PBE+D3(BJ) gives Hg3TlO2 [Pmma] a V/N of 23.1 Å³/atom.
PBEsol gives wurtzite InN [P63mc] (-0.75% biaxial strain in the (10-10) plane) a V/N of 15.4 Å³/atom. When unstrained InN (P63mc) is measured, the volume is 15.39 Å³/atom (diffraction).
PBE+D3 predicts that alpha-cristobalite SiO2 [P41212] has a V/N of 13.9 Å³/atom. When it is measured, the volume is 14.40 Å³/atom (338 K, diffraction).
PBEsol gives Ga2InScN4 [Pm] a V/N of 13.0 Å³/atom.
r²SCAN gives WTiO5 [Pmn21] a V/N of 13.2 Å³/atom.
PBE predicts that PrN2 [Fm-3m] (at 6 GPa) has a V/N of 15.6 Å³/atom.
PBEsol predicts that SiSn [Cm] (-3% uniaxial strain along [010]) has a V/N of 26.2 Å³/atom.
PET-OMat-S (machine-learned potential) gives Ti2SiPb [P-6m2] (-0.5% biaxial strain in the (0001) plane) a V/N of 19.9 Å³/atom.